{"compound": "ordered W0.5Mo1.5NiPt", "space_group": "Pmm2", "method": "PET-OMat-S (machine-learned potential)", "Voigt–Reuss–Hill shear modulus [GPa]": 98.97, "Hill Young's modulus EH [GPa]": 262.2}
{"compound": "Ir4ScLiO8", "space_group": "F-43m", "method": "MACE-MPA-0 (machine-learned potential)", "elastic constant C11 [GPa]": 110.0, "elastic constant C12 [GPa]": 119.5, "elastic constant C44 [GPa]": 0.43}
{"compound": "CdMgPI", "space_group": "P3m1", "system": "-1% isotropic strain within the (0001) plane", "method": "r2SCAN+D3(BJ)", "V/N [Å³ per atom]": 30.3}
{"compound": "Ti2CO", "space_group": "R-3m", "system": "-2% isotropic strain within the (11-20) plane", "method": "DFT-PBEsol", "electronic density of states near the Fermi level (within about 0.2 eV) [states/eV per atom]": 0.392, "E_strain [meV per atom]": 12.93, "average in-plane normal stress (+ tensile, − compressive) [GPa]": -10.59}
{"compound": "ordered PtP1.75Sb0.25", "space_group": "R3", "method": "MACE-MPA-0 (machine-learned potential)", "ΔEf [eV atom⁻¹]": -0.58}
{"compound": "rock-salt sodium chloride", "space_group": "Fm-3m", "method": "DFT-r2SCAN", "hole effective mass mh* harmonically averaged over directions [mₑ]": 1.328, "melting point [K]": 1055, "lab value": "melting point 1074 K (NaCl type)"}
{"compound": "D022 Pd3Ta", "method": "DFT-PBEsol", "V/N [Å³ per atom]": 14.9, "lab value": "volume 15.01 Å³/atom (diffraction)"}
{"compound": "hcp zinc", "method": "DFT-PBEsol", "bulk modulus [GPa]": 86, "lab value": "bulk modulus 72 GPa (hcp)"}
{"compound": "fcc gold", "method": "WC", "electronic density of states near the Fermi level (within about 0.2 eV) [states/eV per atom]": 0.297, "average vF [10⁵ m/s]": 13.10}
{"compound": "Nb2FeAlBa4O12", "space_group": "Amm2", "system": "+3% uniaxial deformation along [010]", "method": "DFT-PBE", "max. atomic spin moment ms [μ_B]": 3.912, "E_strain [meV per atom]": 6.936, "uniaxial stress (+ tensile, − compressive) [GPa]": 5.453}
{"compound": "ZnAu", "space_group": "Pm-3m", "system": "cell parameters taken from CuZn", "method": "DFT-PBE", "elastic constant C44 [GPa]": 136.5, "Poisson's ratio (Voigt–Reuss–Hill average)": 0.413}
{"compound": "CoPtNi6", "space_group": "P4/mmm", "method": "DFT-PBEsol", "total magnetic moment per atom [μB per atom]": 0.75}
{"compound": "ZrSiO4", "space_group": "Cmmm", "method": "r2SCAN+D3(BJ)", "V/N [Å³ per atom]": 10.2, "lab value": "ZrSiO4 (I41/amd): volume 10.90 Å³/atom (diffraction)"}
{"compound": "Cd2MgTe3", "space_group": "P3m1", "method": "DFT-PBEsol", "hole effective mass mh* harmonically averaged over directions [mₑ]": 0.241}
{"compound": "MoNbTe4", "space_group": "Pmma", "system": "external pressure of 2 GPa", "method": "r2SCAN+SOC", "remark": "doubtful", "electronic density of states near the Fermi level (within about 0.4 eV) [states/eV per atom]": 0.494}
{"compound": "WTaO4", "space_group": "P-42_1m", "system": "+3% uniaxial deformation along [100]", "method": "DFT-r2SCAN", "electronic density of states near the Fermi level (within about 0.4 eV) [states/eV per atom]": 0.343, "E_strain [meV per atom]": 5.897, "uniaxial stress (+ tensile, − compressive) [GPa]": 5.771}
{"compound": "cuprite (cuprous oxide)", "system": "(111) in-plane biaxial strain of +3%, no out-of-plane cell relaxation", "method": "PBE0", "calculated band gap [eV]": 2.56, "lab value": "unstrained Cu2O (cuprite, Pn-3m): band gap 2.06 eV"}
{"compound": "ScHO2", "space_group": "Cmc21", "method": "r2SCAN+rVV10", "remark": "doubtful", "hole effective mass mh* harmonically averaged over directions [mₑ]": 1.083}
{"compound": "NiIr", "space_group": "Pm-3m", "system": "at 1.5 GPa", "method": "DFT-r2SCAN", "V/N [Å³ per atom]": 12.3}
{"compound": "ordered Hf0.25Zr0.75O2", "space_group": "C2/c", "method": "DFT-PBEsol", "V/N [Å³ per atom]": 11.0}
{"compound": "zinc-blende SiGe", "space_group": "F-43m", "method": "DFT-PBE", "calculated Eg^dir [eV]": 1.323}
{"compound": "InB7N8", "space_group": "Amm2", "method": "PBE+D2", "calculated band gap [eV]": 0.98}
{"compound": "Co3Ti3Ge2Si", "space_group": "P-6", "system": "+1.5% isotropic strain within the (10-10) plane", "method": "DFT-PBE", "V/N [Å³ per atom]": 13.8}
{"compound": "Ge3C", "space_group": "P-4m2", "method": "DFT-PBEsol", "lowest zone-centre optic mode frequency (negative when imaginary) [1/cm]": 93.93}
{"compound": "CsKH6SnO6", "space_group": "R3", "system": "(0001) in-plane biaxial strain of +3%, no out-of-plane cell relaxation", "method": "DFT-PBE", "remark": "doubtful", "hole effective mass mh* harmonically averaged over directions [mₑ]": 3.951}
{"compound": "TaNb2C3", "space_group": "Immm", "system": "+0.5% biaxial strain in the (001) plane", "method": "DFT-PBEsol", "electronic density of states near the Fermi level (within about 0.2 eV) [states/eV per atom]": 0.332, "E_strain [meV per atom]": 1.293, "average in-plane normal stress (+ tensile, − compressive) [GPa]": 3.408}
{"compound": "Zr2PbCaO6", "space_group": "P4/mmm", "method": "SevenNet-0 (machine-learned potential)", "V/N [Å³ per atom]": 14.6}
{"compound": "GaInO3", "space_group": "R32", "method": "DFT (LDA)", "V/N [Å³ per atom]": 11.0, "lab value": "GaInO3 (P63/mmc): volume 11.42 Å³/atom (diffraction)"}
{"compound": "MoWS3Se", "space_group": "P3m1", "method": "PBE+D3(BJ)", "ΔEf [eV atom⁻¹]": -0.88}
{"compound": "ordered CuIn0.5Ga0.5O2", "space_group": "P-3m1", "system": "+2.4% isotropic strain within the (10-10) plane", "method": "DFT-PBEsol", "remark": "doubtful: it includes the strain energy of another functional's geometry", "E_strain [meV per atom]": 21.88}
{"compound": "potassium hexahydridoplatinate", "space_group": "Fm-3m", "system": "-1.2% isotropic strain within the (110) plane", "method": "DFT-PBE", "E_strain [meV per atom]": 0.932, "average in-plane normal stress (+ tensile, − compressive) [GPa]": -0.397}
{"compound": "Hf3NbC2N2", "space_group": "Cm", "system": "-1.5% uniaxial strain along [001]", "method": "DFT-PBE", "longest Nb bond length in the first coordination shell [angstrom]": 2.331, "average strain perpendicular to the loading direction [%]": 0.371}